With DFT-PBEsol, we obtain for the copper indium aluminum oxide Cu2InAlO4 [R-3m, No. 166] a calculated widest gap near the Fermi level of 0.554 eV and a calculated gap between filled and empty levels of 0.554 eV.

With DFT-PBEsol, we obtain for Pb2MgS2Se [P-3m1] (under +3% of biaxial strain in the (0001) plane (on the ordered crystal's own axes)) a calculated widest gap near the Fermi level of 0.553 eV and a calculated gap between filled and empty levels of 0.553 eV.

Calculations on a neutral oxygen vacancy defect (site 2 of 2) in yttrium indium aluminum oxide YIn2AlO6 [R3, No. 146] (simulation box of 40 atoms) with HSE06@PBE yield a calculated widest gap near the Fermi level of 2.628 eV and a calculated gap between filled and empty levels of 2.628 eV.

With LAK, we obtain for a bismuth dopant on a zinc site in ZnLaPO [P4/nmm, No. 129] (1 in every 8, with -2.4% equibiaxial strain parallel to (001) in the ordered crystal's frame) a calculated widest gap near the Fermi level of 0.586 eV and a calculated gap between filled and empty levels of 0.000 eV. In the lab, undoped ZnLaPO (P4/nmm) shows a band gap of 1.5 eV (approximate).

Calculations on Pb substituting for Ga (site 1 of 2) in InGa4AlP6 [R3] (1 in 8) with optB88-vdW (remark: doubtful) yield a calculated widest gap near the Fermi level of 0.689 eV.

Calculations on Te6O11Br2 [Cmcm, No. 63] with PBE+D3(BJ) yield a calculated widest gap near the Fermi level of 2.687 eV and a calculated gap between filled and empty levels of 2.687 eV.

Calculations on Rb2PbCl6 [Fm-3m] with DFT-PBEsol yield a calculated widest gap near the Fermi level of 3.219 eV and a calculated gap between filled and empty levels of 1.165 eV.

Calculations on Na4SeSO8 [F222, No. 22] with DFT-r2SCAN yield a calculated widest gap near the Fermi level of 4.639 eV and a calculated gap between filled and empty levels of 4.639 eV.

Calculations on a neutral O vacancy (site 4 of 4) in Mg5ZnO6 [Cmmm] (24-atom cell) with PBE0 yield a calculated widest gap near the Fermi level of 3.365 eV and a calculated gap between filled and empty levels of 3.365 eV.

With DFT-HSE06, we obtain for As substituting for Se in a sheet of In2SeS (1 in 8) a calculated widest gap near the Fermi level of 1.424 eV, a calculated gap between filled and empty levels of 0.918 eV, a net spin moment of the cell of 1 μB and a largest spin moment on one atom of 0.278 μB.

With HSE06@PBE, we obtain for matlockite-type BaFCl [P4/nmm, No. 129] a calculated widest gap near the Fermi level of 6.863 eV and a calculated gap between filled and empty levels of 6.863 eV.

With PBEsol0, we obtain for a neutral O vacancy (site 3 of 4) in a sheet of W4S3O5 (36-atom cell) a calculated widest gap near the Fermi level of 2.162 eV and a calculated gap between filled and empty levels of 2.162 eV.

Calculations on a cadmium dopant on an indium site in InScSi2O7 [C2, No. 5] (on 1 of 4 sublattice sites) with PBE0+D3(BJ)-ATM yield a calculated widest gap near the Fermi level of 4.923 eV, a calculated gap between filled and empty levels of 1.092 eV, a net spin moment of the cell of 1 μB and a largest spin moment on one atom of 0.197 μB.

Calculations on a neutral manganese vacancy defect in galaxite (manganese(II) aluminate) (simulation box of 28 atoms) with LDA+U yield a calculated widest gap near the Fermi level of 2.616 eV and a calculated gap between filled and empty levels of 0.000 eV.

Calculations on a neutral S vacancy in GaS [R-3m] (under +2.4% of biaxial strain in the (0001) plane, 52-atom cell) with PBEsol+D3 yield a calculated widest gap near the Fermi level of 0.715 eV and a calculated gap between filled and empty levels of 0.715 eV. Experimentally, GaS (3-layer polytype, R-3m) has a band gap of 2.55 eV (film, room-temperature photoluminescence).

With GFN1-xTB (tight binding), we obtain for nitrogen on a lattice site in carbon [Fd-3m, No. 227] (on 1 of 54 sublattice sites) a calculated widest gap near the Fermi level of 5.796 eV and a calculated gap between filled and empty levels of 0.000 eV. Experiment gives undoped C (diamond, Fd-3m) a band gap of 5.5 eV (300 K).